DFT results

Compound & Space group & System & Functional & Result & experimental value \\
\hline
ReTi$_{3}$S$_{4}$Se$_{4}$ & No. 187 & - & PBE+D3(BJ) & density 5.527 g/cm³; mean distance to the nearest neighbour 2.465 Å; lattice constant a 3.346 Å; lattice constant c 23.98 Å; mean distance from the Ti site to its 6 nearest neighbours 2.503 Å & - \\
hexagonal-diamond Ge & P63/mmc & - & DFT (PBE) & density 5.036 g/cm³; mean distance to the nearest neighbour 2.492 Å; lattice constant a 4.063 Å; lattice constant c 6.701 Å; shortest distance from Ge to another atom 2.492 Å & Ge (P63/mmc): a = 3.986, c = 6.577 Å (nanostructure, synchrotron X-ray diffraction); Ge (fcc, Fd-3m): density = 5.32 g/cm³ (293 K) \\
silver gallium sulfide & No. 156 & - & r2SCAN+D3(BJ) & density 4.468 g/cm³; mean distance to the nearest neighbour 2.332 Å; lattice constant a 3.808 Å; lattice constant c 14.30 Å; mean distance from the Ag site to its 4 nearest neighbours 2.548 Å & AgGaS2 (I-42d): density = 4.58 g/cm³ \\
ScB$_{2}$N$_{3}$ & No. 167 & - & rev-vdW-DF2 & density 3.005 g/cm³; mean distance to the nearest neighbour 1.557 Å; lattice constant a 4.874 Å; lattice constant c 17.50 Å; mean distance from the Sc site to its 3 nearest neighbours 2.060 Å & - \\
SnCuNi$_{2}$ & No. 123 & P4/mmm order with 33% unlike pairs & DFT (PBE) & density 9.125 g/cm³; mean distance to the nearest neighbour 2.591 Å & - \\
yttrium nitride & No. 194 & - & DFT (r2SCAN) & density 4.983 g/cm³; mean distance to the nearest neighbour 2.320 Å; lattice constant a 4.018 Å; lattice constant c 4.905 Å; mean distance from the Y site to its 4 nearest neighbours 2.353 Å & YN (Fm-3m): density = 5.9 g/cm³ \\
ZnWF6 & R-3 & - & DFT (PBE) & density 5.273 g/cm³; mean distance to the nearest neighbour 1.995 Å; lattice constant a 5.280 Å; lattice constant c 14.21 Å; mean distance from the Zn site to its 6 nearest neighbours 2.068 Å & - \\
RuNiCuAl3 & Amm2 & - & DFT (r2SCAN) & density 6.659 g/cm³; mean distance to the nearest neighbour 2.519 Å; lattice constant a 3.003 Å; lattice constant b 4.090 Å; lattice constant c 12.36 Å; mean distance from the Ru site to its 8 nearest neighbours 2.546 Å & - \\
CdLi$_{6}$Cl$_{8}$ & No. 225 & - & DFT (PBEsol) & density 2.668 g/cm³; mean distance to the nearest neighbour 2.574 Å; lattice constant a 10.29 Å; mean distance from the Cd site to its 6 nearest neighbours 2.588 Å & - \\
SnHf$_{3}$O$_{8}$ & No. 215 & - & DFT (r2SCAN) & density 9.795 g/cm³; mean distance to the nearest neighbour 2.057 Å; lattice constant a 5.099 Å; mean distance from the Sn site to its 4 nearest neighbours 1.971 Å & - \\
TiZr$_{2}$HfSe$_{8}$ & No. 111 & - & DFT (PBE) & density 6.100 g/cm³; mean distance to the nearest neighbour 2.597 Å; lattice constant a 6.620 Å; lattice constant c 6.463 Å; mean distance from the Se site to its first shell of neighbours 2.669 Å & - \\
ordered Ge$_{0.875}$Sn$_{0.125}$ & No. 156 & - & DFT (PBEsol) & density 5.354 g/cm³; mean distance to the nearest neighbour 2.487 Å; lattice constant a 4.086 Å; lattice constant c 13.46 Å; mean distance from the Sn site to its 4 nearest neighbours 2.584 Å & - \\
AuInAsCl & Pmn21 & - & PBE+D3(BJ) & density 7.577 g/cm³; mean distance to the nearest neighbour 2.506 Å; lattice constant a 4.053 Å; lattice constant b 9.166 Å; lattice constant c 4.981 Å; mean distance from the As site to its 4 nearest neighbours 2.647 Å & - \\
Pb$_{2}$AuGe$_{2}$ & No. 41 & - & DFT (PBE) & density 10.13 g/cm³; mean distance to the nearest neighbour 2.784 Å; lattice constant a 6.681 Å; lattice constant b 6.622 Å; lattice constant c 11.22 Å; mean distance from the Ge site to its 4 nearest neighbours 2.733 Å & - \\
W$_{3}$NbS$_{8}$ & No. 25 & - & rev-vdW-DF2 & density 6.851 g/cm³; mean distance to the nearest neighbour 2.422 Å; lattice constant a 3.210 Å; lattice constant b 12.22 Å; lattice constant c 5.565 Å; mean distance from the S site to its 3 nearest neighbours 2.429 Å & - \\
AlBAs$_{2}$ & No. 187 & - & PBE+D3(BJ) & density 3.703 g/cm³; mean distance to the nearest neighbour 2.193 Å; lattice constant a 3.799 Å; lattice constant c 6.733 Å; mean distance from the As site to its 3 nearest neighbours 2.193 Å & - \\
Sn$_{2}$HfPb$_{3}$O$_{9}$ & No. 65 & - & DFT (PBE) & density 9.240 g/cm³; mean distance to the nearest neighbour 2.202 Å; lattice constant a 5.837 Å; lattice constant b 17.54 Å; lattice constant c 4.147 Å; mean distance from the Sn site to its 6 nearest neighbours 2.067 Å & - \\
ordered Si$_{0.5}$Sn$_{0.5}$ & No. 186 & - & DFT (PBE) & density 4.380 g/cm³; mean distance to the nearest neighbour 2.621 Å; lattice constant a 4.274 Å; lattice constant c 7.035 Å; shortest distance from Sn to another atom 2.621 Å & - \\
Sn4SSeTe2 & Pmm2 & - & DFT (PBE) & density 5.842 g/cm³; mean distance to the nearest neighbour 2.985 Å; lattice constant a 4.349 Å; lattice constant b 6.232 Å; lattice constant c 8.822 Å; mean distance from the Sn site to its 6 nearest neighbours 3.109 Å & - \\
cubic perovskite potassium tantalate & - & at 4 GPa & DFT (PBEsol) & density 7.166 g/cm³; mean distance to the nearest neighbour 2.144 Å; mean distance from the K site to its 3 nearest neighbours 2.800 Å & KTaO3 (perovskite type, Pm-3m) at ambient pressure: density = 7.013 g/cm³ (X-ray cell volume) \\
GaAl$_{2}$ScO$_{6}$ & No. 146 & - & DFT (PBEsol) & density 4.594 g/cm³; mean distance to the nearest neighbour 1.912 Å; lattice constant a 4.982 Å; lattice constant c 13.35 Å; mean distance from the Sc site to its 6 nearest neighbours 2.097 Å & - \\
CsCl-type ScMg & - & - & DFT (PBE) & density 2.471 g/cm³; mean distance to the nearest neighbour 3.115 Å; lattice constant a 3.597 Å; mean distance from the Sc site to its 8 nearest neighbours 3.115 Å & a = 3.597 Å (CsCl type, 298 K) \\
Al$_{2}$CuCo & No. 26 & - & DFT (PBEsol) & density 5.943 g/cm³; mean distance to the nearest neighbour 2.444 Å; lattice constant a 4.026 Å; lattice constant b 5.025 Å; lattice constant c 4.875 Å; mean distance from the Cu site to its 11 nearest neighbours 2.562 Å & - \\
ScGa$_{3}$O$_{6}$ & No. 155 & - & DFT (PBEsol) & density 5.697 g/cm³; mean distance to the nearest neighbour 1.949 Å; lattice constant a 5.080 Å; lattice constant c 27.39 Å & - \\
high quartz (silica) & - & at 4 GPa & DFT (r2SCAN) & density 2.499 g/cm³; mean distance to the nearest neighbour 1.599 Å; shortest distance from Si to another atom 1.599 Å & SiO2 (high quartz (hexagonal, called α in source), P6222) at ambient pressure: density = 2.533 g/cm³ (high-temperature form) \\
V$_{2}$FeO$_{6}$ & No. 12 & - & DFT (PBEsol) & density 3.713 g/cm³; mean distance to the nearest neighbour 1.734 Å; lattice constant a 9.899 Å; lattice constant b 3.261 Å; lattice constant c 7.030 Å; β of the conventional cell 90.88 ° & - \\
Si3NbC4 & Cmmm & - & DFT (r2SCAN) & density 5.074 g/cm³; mean distance to the nearest neighbour 2.042 Å; lattice constant a 5.973 Å; lattice constant b 8.351 Å; lattice constant c 2.955 Å; mean distance from the Si site to its 6 nearest neighbours 2.068 Å & - \\
Pb2HfSnO6 & P4/mmm & - & DFT (PBE) & density 9.456 g/cm³; mean distance to the nearest neighbour 2.233 Å; lattice constant a 4.152 Å; lattice constant c 8.228 Å; mean distance from the Hf site to its 6 nearest neighbours 2.073 Å & - \\
GaAgSeTe & No. 187 & - & PBE+D3(BJ) & density 5.734 g/cm³; mean distance to the nearest neighbour 2.534 Å; lattice constant a 4.117 Å; lattice constant c 15.15 Å; mean distance from the Ag site to its 4 nearest neighbours 2.567 Å & - \\
ordered Sn$_{0.25}$Si$_{0.75}$ & No. 166 & - & DFT (r2SCAN) & density 3.397 g/cm³; mean distance to the nearest neighbour 2.532 Å; lattice constant a 4.907 Å; lattice constant c 14.28 Å; mean distance from the Sn site to its 6 nearest neighbours 2.769 Å & - \\
TaMoW$_{2}$S$_{8}$ & No. 156 & - & PBE+D3(BJ) & density 7.049 g/cm³; mean distance to the nearest neighbour 2.420 Å; lattice constant a 3.190 Å; lattice constant c 24.09 Å; mean distance from the Ta site to its 6 nearest neighbours 2.444 Å & - \\
TmNiP & F-43m & - & DFT (PBEsol) & density 8.568 g/cm³; mean distance to the nearest neighbour 2.534 Å; lattice constant a 5.853 Å; mean distance from the P site to its 4 nearest neighbours 2.534 Å & - \\